rigid-ion Morse (force field) gives Ti3SrBa2O9 in Cmmm (remark: without LO-TO splitting) a highest optical phonon frequency at Γ of 695 1/cm.

GGA-PBE gives zinc silicon nitride in R3m (biaxially strained by -3% in the (0001) plane) (remark: without LO-TO splitting) a highest optical phonon frequency at Γ of 1021 1/cm.

CHGNet 0.3.0 (machine-learned potential) predicts that In2NSb in P3m1 (remark: doubtful: it relaxed to a cell whose proportions differ from the given one's by over 8%; without LO-TO splitting) has a highest optical phonon frequency at Γ of 284 1/cm.

WC predicts that RbAgI2 in P-3m1 (at 2 GPa) (remark: without LO-TO splitting) has a highest optical phonon frequency at Γ of 112 1/cm.

PET-OMAD-S (machine-learned potential) gives In6CrO12 in R-3 (remark: without LO-TO splitting) a highest optical phonon frequency at Γ of 677 1/cm.

MACE-MPA-0 (machine-learned potential) gives CrLiF3 in P213 (remark: without LO-TO splitting) a highest optical phonon frequency at Γ of 409 1/cm.

GGA-PBEsol predicts that LiInO2 in R-3m (remark: without LO-TO splitting) has a highest optical phonon frequency at Γ of 485 1/cm.

GGA-PBE predicts that Heusler InAg2Li in Fm-3m (remark: without LO-TO splitting) has a highest optical phonon frequency at Γ of 278 1/cm.

GGA-PBEsol predicts that an atomically thin sheet of BiSbTe3 (biaxially strained in plane by +4.5%) (remark: without LO-TO splitting) has a highest optical phonon frequency at Γ of 151 1/cm.

PBE+D3(BJ) predicts that LiC in Immm (biaxially strained by +4.5% in the (001) plane) (remark: without LO-TO splitting) has a highest optical phonon frequency at Γ of 1838 1/cm. Experiment gives unstrained LiC (Immm) a highest zone-centre phonon of 1872 cm⁻¹ (powder, Raman at room temperature).

r²SCAN gives rocksalt rubidium bromide in Fm-3m (remark: without LO-TO splitting) a highest optical phonon frequency at Γ of 88 1/cm. Measurements on RbBr (Fm-3m) find a highest zone-centre phonon of 88 cm⁻¹ (film, far-infrared transmission).

WC gives NaCuSe in P4/nmm (remark: without LO-TO splitting) a highest optical phonon frequency at Γ of 199 1/cm.